{"formula": "CdAlInO4", "sg": "Imma, orthorhombic", "xc": "DFT-PBEsol", "remark": "doubtful: it includes the strain energy of another functional's geometry", "ΔHf [eV atom⁻¹]": -1.96}
{"formula": "SrSi2", "sg": "P-3m1", "xc": "vdW-DF-cx", "remark": "doubtful: it includes the strain energy of another functional's geometry", "ΔHf [eV atom⁻¹]": -0.49, "lab value": "SrSi2 (I41/amd): formation enthalpy = -120.9 kJ/mol (298 K, Knudsen effusion mass spectrometry and weight loss)"}
{"formula": "Al", "sg": "Fm-3m, cubic", "case": "v_Al (q = 0) defect, 36-atom cell, from the pure elements", "xc": "DFT (r2SCAN)", "remark": "doubtful", "ΔEf [eV]": 0.66, "lab value": "Al (Fm-3m): vacancy formation energy = 0.7 eV (approximate value)"}
{"formula": "Sb4SeTe5", "sg": "Cm", "xc": "GLLB-SC", "computed bandgap [eV]": 0.60}
{"formula": "InAlN2", "sg": "P3m1, trigonal", "xc": "PBE0@PBE", "computed bandgap [eV]": 2.79, "lab value": "Al0.5In0.5N (alloy, wurtzite, P63mc): optical gap = 2.56 eV (film, sputtered on sapphire, degenerate n-type 10^20-10^21 cm-3, Burstein-Moss shifted)"}
{"formula": "WMoS2Se2", "sg": "Pm, monoclinic", "case": "N_S defect (site 3 of 4), 12.5% N", "xc": "hybrid DFT (HSE06)", "remark": "doubtful", "cell spin magnetic moment [Bohr magnetons]": 0.009, "maximum spin magnetic moment on a single atom [Bohr magnetons]": 0.004}
{"formula": "NaBiSe2", "sg": "Fd-3m, cubic", "xc": "revPBE+D3(BJ)", "remark": "doubtful: it includes the strain energy of another functional's geometry", "ΔHf [eV atom⁻¹]": -0.77}
{"formula": "Mg4SnGeSi2N8", "sg": "P1, triclinic", "xc": "MACE-MPA-0 (machine-learned potential)", "ΔHf [eV atom⁻¹]": -0.87}
{"formula": "Ge7Si5", "sg": "P3m1, trigonal", "case": "Sb_Si defect (site 4 of 5), 1 in 15", "xc": "DFT (r2SCAN)", "computed widest gap in the density of states around EF [eV]": 0.210, "computed energy of the lowest unoccupied state relative to the highest occupied state [eV]": 0.000}
{"formula": "β-Y2Si2O7", "sg": "C2/m", "case": "(110) surface, 10.8 Å film", "xc": "DFT-PBE", "computed smallest valence-to-conduction band gap at the same k-point [eV]": 4.243}
{"formula": "α-Cr", "case": "(001) slab, 7.0 Å film", "xc": "DFT (r2SCAN)", "remark": "doubtful", "electronic density of states near the Fermi level (within about 0.2 eV) [states/eV per atom]": 0.470, "spin polarization near EF [%]": 44.00, "maximum spin magnetic moment on a single atom [Bohr magnetons]": 3.059}
{"formula": "LaPt2GeSi", "sg": "Pmm2, orthorhombic", "case": "(010) slab, 15.1 Å film", "xc": "DFT-PBE", "electronic density of states near the Fermi level (within about 0.2 eV) [states/eV per atom]": 0.504}
{"formula": "ZrGe", "sg": "Fm-3m, cubic", "case": "(001) slab, 5.4 Å film", "xc": "DFT-PBEsol", "γ_surf [J m⁻²]": 1.14}
{"formula": "MgCdZn4O6", "sg": "P3m1", "xc": "DFT-PBE", "CBM effective mass [mₑ]": 0.13}
{"formula": "WMoSe2Te2", "sg": "P3m1, trigonal", "xc": "hybrid DFT (HSE06)", "computed widest gap in the density of states around EF [eV]": 0.710, "computed energy of the lowest unoccupied state relative to the highest occupied state [eV]": 0.710}
{"formula": "Cu2Al3", "sg": "P-3m1, trigonal", "case": "Au_Cu defect, 1 in 12", "xc": "DFT (r2SCAN)", "lattice parameter a [Å]": 4.122, "lattice parameter c [Å]": 5.026, "average bond length at the dopant site (11 nearest neighbors) [Å]": 2.697, "ΔV/V (per-atom volumes) [%]": 1.793}
{"formula": "MgSc3In3HfO12", "sg": "C2, monoclinic", "xc": "DFT-PBE", "harmonic mean of the directional hole effective masses [mₑ]": 3.485, "mixing enthalpy with respect to C2 MgSc6HfO12 and C2 MgIn6HfO12 [meV atom⁻¹]": 4.650}
{"formula": "TaNbC", "sg": "P3m1, trigonal", "case": "(11-20) slab, 6.2 Å film", "xc": "DFT-PBEsol", "work function φ [eV]": 3.56}
{"formula": "Mo2S3Se", "sg": "Pm, monoclinic", "case": "v_Mo (q = 0) defect (next to 4 S and 2 Se), 36-atom cell, from the pure elements", "xc": "PET-OMAD-S+D3(BJ) (machine-learned potential)", "ΔEf [eV]": 5.66}
{"formula": "GeSiO4", "sg": "P21212", "case": "(010) surface, 9.4 Å film", "xc": "MACE-MPA-0 (machine-learned potential)", "γ_surf [J m⁻²]": 1.14}
{"formula": "half-Heusler HfNiSi", "xc": "DFT-PBEsol", "CBM effective mass [mₑ]": 0.62}
{"formula": "Mg5S3Se2", "sg": "R3m, rhombohedral", "case": "(11-20) slab, 8.2 Å film", "xc": "DFT-PBEsol", "remark": "doubtful: it includes the strain energy of another functional's geometry", "γ_surf [J m⁻²]": 0.53}
{"formula": "In4TeSSe2", "sg": "Cm", "xc": "PBE+D3(BJ)", "average spacing between neighboring layers [Å]": 8.387}
{"formula": "Ti2CN", "sg": "Pmmn, orthorhombic", "case": "(001) slab, 6.0 Å film", "xc": "DFT-PBE", "remark": "doubtful: it includes the strain energy of another functional's geometry", "γ_surf [J m⁻²]": 3.80}
{"formula": "pyrite PdSe2", "case": "(010) slab, 9.4 Å film", "xc": "PET-OMat-S (machine-learned potential)", "γ_surf [J m⁻²]": 0.20}
{"formula": "AlN", "sg": "Fm-3m, cubic", "case": "(110) slab, 22.9 Å film", "xc": "PBE+D4", "remark": "doubtful: it includes the strain energy of another functional's geometry", "γ_surf [J m⁻²]": 3.75}
{"formula": "Be2GeSiAs4", "sg": "I-4, tetragonal", "xc": "DFT-PBEsol", "lattice parameter a [Å]": 5.359, "lattice parameter c [Å]": 10.74}
{"formula": "InGaAlP3", "sg": "P3m1", "xc": "DFT-PBE", "average volume per atom [Å^3/atom]": 22.6}
{"formula": "wurtzite GaP", "sg": "P6_3mc, hexagonal", "case": "(11-20) slab, 7.6 Å film", "xc": "SevenNet-l3i5+D3(BJ) (machine-learned potential)", "γ_surf [J m⁻²]": 0.91, "lab value": "GaP (F-43m): surface energy = 1.5 J/m² (single crystal, (110) face, indentation bend fracture)"}
{"formula": "BiInS3", "sg": "P2_1/m, monoclinic", "case": "(010) slab, 3.9 Å film", "xc": "DFT-PBEsol", "E_vac − E_CBM [eV]": 3.83}
{"formula": "Ge3Si", "sg": "P-4m2, tetragonal", "case": "Ge_Si (q = 0) defect, 32-atom cell", "xc": "HSEsol", "computed widest gap in the density of states around EF [eV]": 0.709, "computed energy of the lowest unoccupied state relative to the highest occupied state [eV]": 0.709}
{"formula": "TaWSe4", "sg": "C2/m, monoclinic", "case": "2D slab, 2 layers", "xc": "PBE+D3(BJ)", "cleavage energy Ecl [J m⁻²]": 0.63}